Computed values

Experiment gives Li3BO3 (P21/c) a volume of 8.74 Å³/atom (diffraction). Within r²SCAN, alpha-Li$_3$BO$_3$ is found to have a volume of 8.6 Å³ per atom.
Na$_4$VSe$_4$ (P4$_2$/nmc, No. 137) was studied in r2SCAN+rVV10, where its volume equals 24.9 Å³ per atom.
Na3PuCl8 (P2) was studied in r2SCAN+rVV10, where its volume equals 28.1 Å³ per atom.
Within r2SCAN+rVV10, C7H7BrOS (P212121) is found to have a volume of 11.7 Å³ per atom.
Within r²SCAN, Ba$_3$Au$_8$Sn$_3$ (C2/m, No. 12) is found to have a volume of 25.3 Å³ per atom.
LaMnRhGe$_2$ (I$\bar{4}$m2, No. 119) was studied in r²SCAN, where its volume equals 18.9 Å³ per atom.
Bi$_3$OTe$_3$ (P6$_3$/m, No. 176) was studied in r2SCAN+rVV10, where its volume equals 32.4 Å³ per atom.
Sr$_2$Cu$_4$SnGe$_3$ (P$\bar{4}$m2, No. 115) was studied in r²SCAN, where its volume equals 19.3 Å³ per atom.
La4RuGe (C2/c) was studied in r²SCAN, where its volume equals 29.7 Å³ per atom.
Cs$_4$AuSb (C2/c, No. 15) was studied in r²SCAN, where its volume equals 50.2 Å³ per atom.
Within r2SCAN+rVV10, SrAuCrTe3 (P21/m) is found to have a volume of 27.2 Å³ per atom.
Within r²SCAN, MgAg$_9$In$_2$ (P4/mmm, No. 123) is found to have a volume of 18.1 Å³ per atom.
K$_2$NaPbF$_8$ (P2/m, No. 10) was studied in r²SCAN, where its volume equals 16.1 Å³ per atom.
Within r²SCAN, PrNiIn$_4$ (Cmcm, No. 63) is found to have a volume of 22.6 Å³ per atom.
In experiments on SrAu5 (P6/mmm), the volume is 21.10 Å³/atom (diffraction). SrAu$_5$ (F$\bar{4}$3m, No. 216) was studied in r²SCAN, where its volume equals 20.5 Å³ per atom.
C32H18F4 (P-1) was studied in r2SCAN+rVV10, where its volume equals 9.5 Å³ per atom.